At the hybrid DFT (HSE06) level, Li2HgS2 (I4/mmm) shows a calculated VBM–CBM gap of 1.8 eV.
At the hybrid DFT (HSE06) level, CdAs2 (cadmium diarsenide) (I4122, tetragonal) shows a calculated VBM–CBM gap of 1.0 eV. In the lab, it shows a band gap of 1.0 eV (tetragonal).
According to HSE06+D3, HOF (P212121) has a calculated VBM–CBM gap of 6.4 eV.
At the hybrid DFT (HSE06) level, PbCs2Cl2At2 (I4/mmm, tetragonal) shows a calculated VBM–CBM gap of 3.1 eV.
According to DD-RSH-CAM, ZnCdMg2Te4 (Amm2, orthorhombic) has a calculated VBM–CBM gap of 2.7 eV.
According to DFT (LDA), MgCs2H4 (I4/mmm, tetragonal) (uniaxial strain ∥ [100]: +0.8%) has a calculated VBM–CBM gap of 2.8 eV.
According to r2SCAN+rVV10, CuAuLaCa (Amm2, orthorhombic) has a calculated VBM–CBM gap of 0.0 eV.
At the hybrid DFT (HSE06) level, Ac4Se3STe2 (Cm, monoclinic) (+1% uniaxial deformation along [010], cell otherwise fixed) shows a calculated VBM–CBM gap of 2.7 eV.
At the r2SCAN+D3(BJ) level, orthorhombic silicon disulfide (Ibam, orthorhombic) (uniaxial strain ∥ [010]: -1.5%) shows a calculated VBM–CBM gap of 3.2 eV.
At the r2SCAN+D3(BJ) level, VSnTa2S8 (Pmm2, orthorhombic) shows a calculated VBM–CBM gap of 0.0 eV.
According to DD-PBE0, Rb4H4TeS3 (Cm, monoclinic) has a calculated VBM–CBM gap of 3.2 eV.
At the DFT (r2SCAN) level, ScVO4 (scandium vanadate) (P2/c, monoclinic) shows a calculated VBM–CBM gap of 2.2 eV. Experimentally, ScVO4 (I41/amd) has an optical gap of 3.49 eV (77 K, lowest band of the luminescence excitation spectrum).